{"compound": "ScZrNO2", "space_group": "Imma", "method": "PBEsol0", "absorption edge at α = 10 μm⁻¹ [eV]": 3.706, "R at 589 nm [%]": 20.33, "RI at 589 nm": 2.626, "extinction coefficient κ (λ = 589 nm)": 0.194, "RI at 193 nm": 2.165, "extinction coefficient κ (λ = 193 nm)": 1.471}
{"compound": "wurtzite InAs", "space_group": "P6₃mc, #186", "system": "biaxial ε∥ = +0.8%, (101̄0) plane", "method": "MACE-MPA-0 (machine-learned potential)", "strain energy [meV per atom]": 1.069, "average in-plane stress (tensile positive) [GPa]": 0.716}
{"compound": "FrK₂NbO₄", "space_group": "I4̄2m, #121", "method": "PBEsol", "computed band gap Eg [eV]": 3.69}
{"compound": "Ni2Mo", "space_group": "P63/mmc", "method": "SevenNet-0 (machine-learned potential)", "GH [GPa]": 68.58, "aggregate Young's modulus Y (VRH) [GPa]": 187.9, "stiffness matrix element C11 [GPa]": 352.9, "stiffness matrix element C12 [GPa]": 189.8, "stiffness matrix element C13 [GPa]": 178.6, "stiffness matrix element C33 [GPa]": 366.8}
{"compound": "In₃GaAs₃Sb", "space_group": "Cm, #8", "method": "HSE06", "computed band gap Eg [eV]": 0.00}
{"compound": "NaAc₂FeO₆", "space_group": "Fm3̄m, #225", "method": "BEEF-vdW", "remark": "not the ground state; doubtful", "harmonic mean of the directional hole effective masses [m_e]": 2.403}
{"compound": "Nb₂RuPd₃Si₄", "space_group": "P4̄m2, #115", "system": "at 15 GPa", "method": "PBEsol", "average DOS within approximately ±0.2 eV of the Fermi level [states/eV per atom]": 0.510}
{"compound": "UPSe", "space_group": "P4/nmm, #129", "system": "+1.6% strain applied along the [001] axis", "experiment": "unstrained UPSe (P4/nmm): ordered moment = 1.35 μB (for U, 4 K, neutron powder diffraction)", "method": "LDA", "average DOS within approximately ±0.2 eV of the Fermi level [states/eV per atom]": 2.099, "spin polarisation in the vicinity of the Fermi level [%]": 75.16, "maximum atom-resolved spin moment [μ_B]": 1.880}
{"compound": "rhombohedral LaAlO₃", "system": "sheared by +3.6% between the [11̄00] and [112̄0] axes", "experiment": "unstrained LaAlO3 (R-3c): refractive index = 2 (at 1240 nm, spectroscopic ellipsometry)", "method": "HSE06+BSE", "n_BSE(589 nm)": 2.146}
{"compound": "In₂SnGeGa₂Se₆", "space_group": "Amm2, #38", "method": "r2SCAN", "formation energy per atom [eV/atom]": -0.38}
{"compound": "ScZn₂Ga", "space_group": "Cmcm, #63", "system": "using the YZn₂Ga cell parameters", "method": "r2SCAN", "average DOS within approximately ±0.2 eV of the Fermi level [states/eV per atom]": 0.340}
{"compound": "wurtz-stannite AgCd₂GaS₄", "system": "-3.6% strain applied along the [001] axis", "method": "GLLB-SC", "harmonic mean of the directional hole effective masses [m_e]": 0.471}
{"compound": "CrGaAl₂", "space_group": "I4/mmm, #139", "method": "BEEF-vdW", "V/N [Å³/atom]": 14.5}
{"compound": "La₅AgS₈", "space_group": "I4̄, #82", "system": "biaxial ε∥ = -0.8%, (100) plane", "method": "PBEsol", "remark": "doubtful", "harmonic mean of the directional hole effective masses [m_e]": 1.096}
{"compound": "Pb₃Te₄", "space_group": "R3̄m, #166", "method": "TM", "average DOS within approximately ±0.2 eV of the Fermi level [states/eV per atom]": 0.687}
{"compound": "NiVO₃", "space_group": "R3̄, #148", "method": "r2SCAN", "average DOS within approximately ±0.2 eV of the Fermi level [states/eV per atom]": 0.506, "spin polarisation in the vicinity of the Fermi level [%]": 100, "maximum atom-resolved spin moment [μ_B]": 1.602}